tetragonal BiOI in P4/nmm, 2D sheet, 1L by PBE+D3 (remark: doubtful: it includes the strain energy of another functional's geometry) => formation energy -1.08 eV atom⁻¹
Al9NbTa2 in Fmmm, vanadium incorporated on the Ta sublattice, 1-in-6 replacement by PBE => cell parameter a 5.440 Å, lattice parameter b 8.566 Å, c-axis length 16.32 Å, average distance from the dopant site to its 12 nearest neighbors 2.800 Å, relative change in mean atomic volume -0.751 %
Te in P3121 by HSE06 => theoretical bandgap 0.76 eV; vs experiment: band gap 0.33 eV (hexagonal)
NiSi in Pmmn by PET-OMat-S (machine-learned potential) => volume per atom 11.6 Å3/atom; vs experiment: NiSi (Pnma): volume 12.15 Å³/atom (diffraction)
epsilon-CoSi, neutral interstitial N (N_i), Si-rich environment, 32 atoms per supercell by PBEsol (remark: doubtful) => energy of formation 2.88 eV
cubic perovskite RbMgF3 in Pm-3m, Sr substituting for Rb, 12.5% Sr by PBEsol+D3 (remark: doubtful) => total spin magnetic moment of the cell 0.297 Bohr magnetons, largest on-site spin moment 0.016 Bohr magnetons
ScInN2 in C2/m by rev-vdW-DF2 => theoretical bandgap 1.16 eV
WGeSi (110) in I4mm, 9.2-Å-thick slab by PBEsol => E_vac − EF 4.44 eV
CdPbSeTe (11-20) in R3m, 4.3-Å-thick slab by PBEsol => mean distance to the closest neighbouring atom 2.685 Å, z_max − z_min of the slab's atomic positions 2.675 Å, minimum atomic pair distance r_min 2.599 Å
Sb2S3 in C2/m, 2D sheet, 3-layer slab by PBEsol+D3(BJ) => IP 5.80 eV
BiSbTe3, neutral missing Te atom (v_Te) (next to 1 Bi and 2 Sb) in a sheet, 20 atoms/cell by PBEsol => z_max − z_min of the atomic positions 7.369 Å, average displacement of first-nearest-neighbor atoms away from the defect site -0.053 Å, displacement d_max of the most displaced host atom 0.117 Å
GePtS2Se2 in P2/m by PBEsol => theoretical minimum vertical band gap 0.274 eV
ordered ScGa0.5Al0.5O3 in R3 by SevenNet-0+D3(BJ) (machine-learned potential) => volume per atom 10.3 Å3/atom
Pb3SnTe4 in Pm-3m by PBE => compression modulus 40 GPa
CsCl-type FeCo, neutral missing Fe atom (v_Fe), 32 atoms/cell by PW91 (remark: doubtful) => electronic DOS in a window of about ±0.4 eV centered on the Fermi energy 0.690 states/eV per atom, spin polarisation in the vicinity of the Fermi level -54.11 %
MgSiN2 (11-20) in R3m, 9.2-Å-thick slab by PBEsol => CBM depth below vacuum 3.15 eV
ordered In0.5Ga0.5N, (11-20)-cut slab, ~8 Å thick, indexed on the ordered crystal's axes, outermost In replaced by Y by PBE => IP 3.64 eV
SbI3Cl8 in P-1, O incorporated on the Cl sublattice (O_Cl) (site 2 of 4), 1-in-24 replacement by HSE06@PBE (remark: doubtful) => theoretical max. energy gap near EF 1.178 eV
Al2W3Ti3C4 in P-3m1, neutral missing W atom (v_W) (3-fold site), 48 atoms/cell by r2SCAN => electronic DOS in a window of about ±0.4 eV centered on the Fermi energy 0.317 states/eV per atom
delta′-Ti2N (101), 11.2-Å-thick slab by PET-MAD-S 1.6 (machine-learned potential) => surface formation energy 2.55 J/m^2
LaP3O9 in C2221 by SevenNet-l3i5 (machine-learned potential) => formation energy -2.54 eV atom⁻¹
ordered GeS0.4Te0.6 (010) in Cm, 6.0-Å-thick slab by PBEsol => IP 4.77 eV
orthorhombic FeS2 by PET-OMAD-S (machine-learned potential) => volume per atom 13.0 Å3/atom; vs experiment: volume 13.61 Å³/atom (diffraction)
Bi2Sb2SeTe5 in Pm by SevenNet-l3i5+D3(BJ) (machine-learned potential) => volume per atom 31.7 Å3/atom